Mg1 Ni4 S6 (R-3) (-1% strain applied along the [0001] axis) was studied in r²SCAN, where its volume equals 15 Å³ per atom.

tetragonal γ-LiAlO2 ((001) plane strained biaxially by +0.5%) was studied in PBEsol, where its volume equals 11 Å³ per atom. Experiment gives unstrained LiAlO2 (P41212) a volume of 10.52 Å³/atom (diffraction).

ordered Mg0.2Cd0.8O (R-3m) was studied in MACE-MPA-0 (machine-learned potential), where its volume equals 13 Å³ per atom.

akimotoite (MgSiO3) (R-3) (-1% biaxial strain in the (0001) plane) was studied in PET-OMat-S (machine-learned potential), where its volume equals 9 Å³ per atom. Measurements on unstrained MgSiO3 (R-3) find a volume of 8.75 Å³/atom (diffraction).

Within EAM (force field), hcp Pd ((10-10) plane strained biaxially by -1%) is found to have a volume of 15 Å³ per atom. Experimentally, unstrained Pd (Fm-3m) has a volume of 14.71 Å³/atom (diffraction).

Al4 Ta1 Ti1 (Imma) was studied in MACE-MPA-0 (machine-learned potential), where its volume equals 16 Å³ per atom.

Mo2 S6 W1 (Cm) (+1.5% strain applied along the [010] axis) was studied in GFN1-xTB (tight binding), where its volume equals 17 Å³ per atom.

Within SevenNet-l3i5 (machine-learned potential), As1 Ni1 Se1 (P213) (under an applied pressure of 4 GPa) is found to have a volume of 16 Å³ per atom. Experiment gives As1 Ni1 Se1 (P213) at ambient pressure a volume of 16.66 Å³/atom (diffraction).

Within rigid-ion Morse (force field), Ca2 O6 Sn1 Zr1 (Fm-3m) (under an applied pressure of 20 GPa) is found to have a volume of 12 Å³ per atom.

B1 N1 (P-6m2) ((0001) plane strained biaxially by -2.4%) was studied in LDA, where its volume equals 8 Å³ per atom. Experimentally, unstrained B1 N1 (F-43m) has a volume of 5.91 Å³/atom (diffraction).

Within PBEsol, ordered W0.5Mo0.5O3 (P4cc) is found to have a volume of 13 Å³ per atom.

Within r²SCAN, K5 Na1 Se3 (P-62m) is found to have a volume of 36 Å³ per atom.